Calculated properties

We ran HISS on Mg3RuPd2Ge3 (magnesium ruthenium palladium germanide) [P-62m, No. 189] and found that its volume per atom is 15.8 Å³ per atom. When RbICl [P-1] is calculated with r2SCAN+D3(BJ)-ATM, the volume per atom is 40.2 Å³ per atom. When ordered Nb2.5Ta0.5Ge2 [P4/m, No. 83] is calculated with r²SCAN, the volume per atom is 16.7 Å³ per atom. When Mg4Pt2PdIn [C2/m] is calculated with PBEsol, the volume per atom is 16.6 Å³ per atom. We ran PBEsol on the Rh-Cu-Ga compound Rh3CuGa4 [P4/mmm, No. 123] and found that its volume per atom is 13.4 Å³ per atom. We ran r²SCAN on chalcopyrite copper gallium sulfide and found that its volume per atom is 18.6 Å³ per atom. Experimentally, CuGaS2 (I-42d) has a volume of 18.75 Å³/atom (diffraction). When BaSr2Ag3O6 (barium strontium silver oxide) [C2/m, No. 12] is calculated with r²SCAN, the volume per atom is 15.5 Å³ per atom. We ran MACE-MPA-0 (machine-learned potential) on the Ti-Ag-Al compound Ti3Ag2Al [P4/mmm, No. 123] and found that its volume per atom is 16.9 Å³ per atom. We ran PET-OMat-S (machine-learned potential) on ordered In0.5Ga0.5S [P21/m, No. 11] and found that its volume per atom is 29.5 Å³ per atom. When Cd2BaRb2Se3S [Cm, No. 8] is calculated with PBEsol, the volume per atom is 32.4 Å³ per atom. When CaPbTe2 (calcium lead telluride) [P4/mmm, No. 123] is calculated with r²SCAN, the volume per atom is 33.9 Å³ per atom. When ordered YAgTe1.5Se0.5 [P-3m1, No. 164] is calculated with HSE06, the volume per atom is 27.9 Å³ per atom. When ZrSnSe4 (zirconium tin selenide) [Pmn21, No. 31] is calculated with optB88-vdW, the volume per atom is 27.1 Å³ per atom. We ran mBEEF on CaSb2O4 [C2/m, No. 12] (remark: doubtful: it relaxed to a cell whose proportions differ from the given one's by over 8%) and found that its volume per atom is 18.3 Å³ per atom. When the V-Cu-Ga compound V2CuGa [P21/m, No. 11] is calculated with PBEsol, the volume per atom is 13.0 Å³ per atom. When antimony selenide (Sb2Se3) [C2/m, No. 12] is calculated with r2SCAN+D3(BJ), the volume per atom is 27.1 Å³ per atom. Experiment gives Sb2Se3 (Pnma) a volume of 27.09 Å³/atom (diffraction).